We ran r²SCAN0 on orthorhombic GdPd [Cmcm] and found that its net magnetization is 3.79 μ_B/atom.
We ran PBE+U on orthorhombic LuFeO₃ [Pnma] (remark: in its own antiferromagnetic order) and found that its net magnetization is 0.00 μ_B/atom. When LuFeO3 (Pnma) is measured, the saturation moment per atom is 0.0108 μB (orthoferrite, in a saturating field, weak ferromagnetic moment of canted antiferromagnet).
We ran optB86b-vdW on Magnéli phase V₄O₇ and found that its net magnetization is 0.55 μ_B/atom.
When monoclinic CrCl₃ [C2/m] is calculated with revTPSS, the net magnetization is 0.75 μ_B/atom. In the lab, CrCl3 (rhombohedral low-temperature phase, R-3) shows a saturation moment per atom of 0.75 μB (in a saturating field, 2 K, magnetization).
When tetragonal UB₄ [P4/mbm] is calculated with r²SCAN+D4 (remark: in its own antiferromagnetic order), the net magnetization is 0.00 μ_B/atom.
When cubic Fe₂VSn [Fm3̄m] is calculated with vdW-DF3-opt2 (remark: in its own antiferromagnetic order), the net magnetization is 0.00 μ_B/atom.
We ran MS2 on β-MnS [F4̄3m] (remark: in its own antiferromagnetic order) and found that its net magnetization is 0.00 μ_B/atom.
When tetragonal MnNi [P4/mmm] is calculated with revTPSS (remark: in its own antiferromagnetic order), the net magnetization is 0.00 μ_B/atom.
When tetragonal BaMn₂P₂ [I4/mmm] is calculated with r²SCAN+rVV10 (remark: in its own antiferromagnetic order), the net magnetization is 0.00 μ_B/atom.
We ran r²SCAN+D4 on hexagonal GdAgGe [P6̄2m] (remark: in its own antiferromagnetic order) and found that its net magnetization is 0.00 μ_B/atom.
We ran PBE0 on YGa [Cmcm] and found that its net magnetization is 0.00 μ_B/atom.
We ran optB86b-vdW on calcite-type VBO₃ and found that its net magnetization is 0.40 μ_B/atom. Experimentally, it has a saturation moment per atom of 0.362 μB (single crystal, static magnetisation).
When Heusler Ni₂TiAl is calculated with revTPSS, the net magnetization is 0.00 μ_B/atom.
When LaOs4Sb12 [Im-3] is calculated with B3LYP, the net magnetization is 0.04 μ_B/atom.
When chalcopyrite CuFeS₂ is calculated with revPBE+D3 (remark: D3 may have made this false; in its own antiferromagnetic order), the net magnetization is 0.00 μ_B/atom.
When cubic perovskite BaIrO₃ is calculated with revTPSS, the net magnetization is 0.00 μ_B/atom. Experiment gives BaIrO3 (9-layer polytype, C2/m) a saturation moment per atom of 0.006 μB (5 K, magnetisation).
When D8m Mo₅Si₃ is calculated with DFT-PBE, the net magnetization is 0.00 μ_B/atom.
We ran rev-vdW-DF2 on orthorhombic NaMnF₃ [Pnma] (remark: in its own antiferromagnetic order) and found that its net magnetization is 0.00 μ_B/atom.
We ran optB88-vdW on B19 TiPd and found that its net magnetization is 0.00 μ_B/atom.
When tetragonal Nb₅Ge₃ is calculated with revTPSS, the net magnetization is 0.00 μ_B/atom.
We ran DFT-PBEsol on monoclinic NaV₂O₄ [C2/c] (remark: in its own antiferromagnetic order) and found that its net magnetization is 0.00 μ_B/atom.
We ran DFT-PBE on hcp Tb [P63/mmc] (remark: 4f moments left out) and found that its net magnetization is 0.00 μ_B/atom. When it is measured, the saturation moment per atom is 9.34 μB (hcp, 0 K).
We ran LAK on trigonal Cu₃Mg(OH)₆Cl₂ [P3̄m1] and found that its net magnetization is 0.17 μ_B/atom.
When hexagonal Ti₂Ga [P6₃/mmc] is calculated with AM05, the net magnetization is 0.00 μ_B/atom.
We ran r²SCANh on CoPt3 [Pm-3m] and found that its net magnetization is 0.82 μ_B/atom. In the lab, it shows a saturation moment per atom of 0.7 μB.
We ran revPBE on cubic GaNb₄S₈ [F4̄3m] and found that its net magnetization is 0.00 μ_B/atom.
When tetragonal Eu₂ZnGe₂OS₆ [P4̄2₁m] is calculated with HSE06+D3, the net magnetization is 1.17 μ_B/atom.
We ran optB88-vdW on GdAl2 [Fd-3m] and found that its net magnetization is 2.45 μ_B/atom. Experimentally, it has a saturation moment per atom of 2.37 μB.
We ran r²SCAN+rVV10 on A15 V3Ge [Pm-3n] and found that its net magnetization is 0.12 μ_B/atom.
We ran RPBE on tetragonal TiBe₁₂ [I4/mmm] and found that its net magnetization is 0.00 μ_B/atom.
When RuO2 [Pa-3] is calculated with DFT (LDA), the net magnetization is 0.00 μ_B/atom.
When monoclinic CrF₂ [P2₁/c] is calculated with optB86b-vdW, the net magnetization is 1.33 μ_B/atom.